DFT results

Compound  Space group  Case  Theory  Remark  Result  measured
Ca3Zn3BiP2H3  R3  -  r²SCAN  -  cell volume per atom 18 A^3/atom  -
Zn2Si2PAs3  C2  +3% biaxial strain in the (001) plane  r²SCAN  -  wavenumber of the lowest-lying optical phonon at the Brillouin zone centre (negative if imaginary) 89.22 cm-1; average high-frequency dielectric constant 10.96; isotropically averaged refractive index n(λ → ∞) 3.310  -
MgAg2SiS4  I-4  -  r²SCAN  -  crystallographic density D_x 3.811 g/cc; mean nearest-neighbour (NN) spacing 2.279 Å; unit-cell parameter a 5.704 Å; unit-cell edge length c 10.62 Å; ⟨d⟩ from the Si site to its 4 NNs 2.133 Å  -
Ru2W3CN4  P3m1  -  AM05  doubtful: it includes the strain energy of another functional's geometry  heat of formation -0.1 eV per atom  -
V6PtMg  Pm-3  -  MS-PBEl  doubtful: the average over energy may be far from the value at the Fermi level itself, and can even change the other way  density of states N(E) averaged over approximately E_F ± 0.2 eV 1.129 states/eV per atom  -
KGaF4  P4/mmm  -  PET-MAD-S 1.6 (machine-learned potential)  -  cell volume per atom 15 A^3/atom  KGaF4 (Pnma): volume = 14.56 Å³/atom (diffraction)
ordered Sn0.25Ge0.75O2  Cmmm  -  GGA-PBEsol  -  bulk modulus B 217 GPa  -
Hf2NiGa  P4/mmm  -  GGA-PBEsol  -  direction-averaged ρλ 10.63 10⁻¹⁶ Ω m²; ρλ figure of merit for basal-plane transport 10.17 10⁻¹⁶ Ω m²; Poisson's ratio (Voigt–Reuss–Hill average) 0.349; v_L (polycrystal) 4.054 km s⁻¹; S-wave velocity of the polycrystalline material 1.952 km s⁻¹; Debye temperature from elastic constants 256.6 K  -
BaHfIrAl  F-43m  -  PET-OMat-S (machine-learned potential)  -  heat of formation 0.2 eV per atom  -
PbSiTe3  P-31m  -  LDA  -  cell volume per atom 30 A^3/atom  -
B5N4As  I-4  -  GLLB-SC  -  hole effective mass m_h* harmonically averaged over directions 0.626 m_0  -
Nb3CoIr2Al6  Cmmm  -  SevenNet-l3i5 (machine-learned potential)  doubtful: it relaxed to a cell whose proportions differ from the given one's by over 8%  heat of formation -0.5 eV per atom  -
Ba2PdO4  Cmmm  -  GGA-PBEsol  -  polycrystalline shear modulus in the Voigt-Reuss-Hill approximation 34.86 GPa; polycrystalline Young's modulus (Hill) 92.18 GPa; Poisson's ratio (Voigt–Reuss–Hill average) 0.322; v_L (polycrystal) 4.883 km s⁻¹; S-wave velocity of the polycrystalline material 2.502 km s⁻¹; Debye temperature from elastic constants 312.9 K  -
La2PdCuGe2  P-6m2  +2.4% [1-100] uniaxial strain  r2SCAN+SOC  -  theoretical band gap 0.0 eV  -
scheelite LuNbO4  I41/a  -  SevenNet-0+D3(BJ) (machine-learned potential)  doubtful: the cell is unstable against strain in DFT  elastic stiffness constant C11 272.3 GPa; elastic stiffness constant C12 118.3 GPa; elastic stiffness constant C13 73.78 GPa; elastic stiffness constant C33 229.4 GPa; elastic stiffness constant C44 38.67 GPa  -
LaYC4  Cmmm  -  WC  -  heat of formation -0.2 eV per atom  -